Experimentally, CoO2H (R-3m) has a density of 4.72 g/cm³. HSE06 predicts that CoO2H (space group R-3m) has a calculated least direct gap of 4.23 eV and a density of 5.09 g/cm³. r2SCAN+rVV10 gives RbZn2AlAs2Se (space group P42/mmc) a volume of 24.6 Å³ per atom. Experiment gives CuS (P63/mmc) a highest zone-centre phonon of 475 cm⁻¹ (film, Raman spectroscopy). PET-MAD, harmonic, on a structure that the potential relaxed and DFT didn't predicts that CuS (space group R-3m) has a lowest optical phonon at Γ (negative if imaginary) by a learned potential of 18 cm⁻¹, a highest phonon at Γ without the LO shift by a learned potential of 485 cm⁻¹, a lowest phonon among the waves that double the cell (negative if imaginary) by a learned potential of 9 cm⁻¹, a most imaginary phonon (negative, or 0 if there is none) by a learned potential of 0 cm⁻¹, a top of the phonon spectrum by a learned potential of 485 cm⁻¹ and a mean phonon frequency by a learned potential of 197 cm⁻¹. r2SCAN+U gives CoO2 (space group Ima2) a largest altermagnetic splitting of 0.26 eV, a mean altermagnetic splitting of 0.042 eV and a lead of the best altermagnetic order over the best other of 365.0 meV per magnetic atom. Experiment gives Na2Fe2O4 (phase not stated) a formation enthalpy of -1330.5 kJ/mol (298 K). r2SCAN+U predicts that NaFeO2 (space group Cmc21) has a formation energy of -1.78 eV per atom. HSE06 predicts that Cs2LaLuO4 (space group P-3m1) has a calculated band gap of 4.23 eV. r2SCAN predicts that β-lithium iron(III) oxide has a volume of 8.9 Å³ per atom. Measurements on Cu2ZnSiTe4 (I-42m) find a band gap of 1.47 eV (tetragonal) and a density of 5.77 g/cm³ (stannite, 300 K, X-ray). HSEsol gives stannite-type Cu2ZnSiTe4 a calculated least direct gap of 1.18 eV, a density of 5.84 g/cm³ and an energy above competing phases of -8 meV/atom. r2SCAN gives NaLuPb (space group P63/mmc) a volume of 26.3 Å³ per atom. r2SCAN predicts that Sr2VN3 (space group C2/c) has a net magnetic moment of 0.00 μB per atom. LDA against the same structure gives YPtAl (space group P-62m) (compare: structure) an energy in LDA above the lower structure in its try's report of 28 meV per atom. r2SCAN gives K2PdCr9S16 (space group P-1) a largest atomic moment of 2.77 μB, a magnetisation of 0.00 T and a lead of parallel spins over the best other order of -20 meV per magnetic atom. r2SCAN gives FeBe2H6 (space group P-31m) a formation energy of 0.19 eV per atom. r2SCAN predicts that CsRbPtCd (space group F-43m) has a volume of 35.9 Å³ per atom. r2SCAN gives ScTi3N5 (space group Cm) a density of 4.18 g/cm³ and a cohesive energy of 6.40 eV/atom. PBE gives U7Pb2B10 (space group P-3m1) a formation energy of -0.41 eV per atom. r2SCAN predicts that NaOH (sodium hydroxide) (space group P63/mcm) has a shear modulus of 25 GPa and a Young's modulus of 63 GPa. PBE gives BaTaIr5B2 (space group P4/mmm) a volume of 16.7 Å³ per atom. r2SCAN+U predicts that MnFeO4 (space group I-4) has a volume of 17.3 Å³ per atom. r2SCAN+rVV10 predicts that PdCl3 (palladium trichloride) (space group Immm) has a density of 4.10 g/cm³, an energy above competing phases of 39 meV/atom and a cohesive energy of 2.72 eV/atom. PBE gives BeAl2S4 (space group Fd-3m) a density of 2.72 g/cm³, an energy above competing phases of 16 meV/atom and a cohesive energy of 4.31 eV/atom. r2SCAN gives CuPdO2 (space group Pmna) a density of 7.25 g/cm³, an energy above competing phases of -39 meV/atom and a cohesive energy of 4.13 eV/atom. r2SCAN+rVV10 predicts that Nd4Sb3 (space group I-43d) (remark: 4f moments left out) has a net magnetic moment of 0.00 μB per atom. PBE gives EuLu3Al4 (space group I4/mmm) a density of 7.18 g/cm³, an energy above competing phases of 33 meV/atom, a cohesive energy of 3.87 eV/atom and a states at Fermi level of 0.56 per eV per atom. r2SCAN predicts that MnCoSb (space group R-3m) has a volume of 16.4 Å³ per atom. r2SCAN predicts that antiperovskite Fe3SnC has a net magnetic moment of 0.00 μB per atom. RPBE against the same mixture predicts that Cs2CuVS4 (space group Fddd) (compare: mixture) has an energy in RPBE above the mixture of its competing phases of -30 meV per atom. r2SCAN+rVV10 gives ScTa4C3F (space group P-3m1) a calculated band gap of 0.00 eV. HSE06 gives NaLi2YSb2 (space group P63/mmc) a volume of 25.0 Å³ per atom. r2SCAN+rVV10 predicts that Nb3TeBr4Cl3 (space group P3m1) has a density of 4.80 g/cm³, an energy above competing phases of 2 meV/atom and a cohesive energy of 4.25 eV/atom. r2SCAN+rVV10 gives Li3Cd2Fe3S8 (space group Cc) a volume of 20.9 Å³ per atom. HSE06 predicts that KInTe2 (space group I4/mcm) has a calculated band gap of 1.76 eV.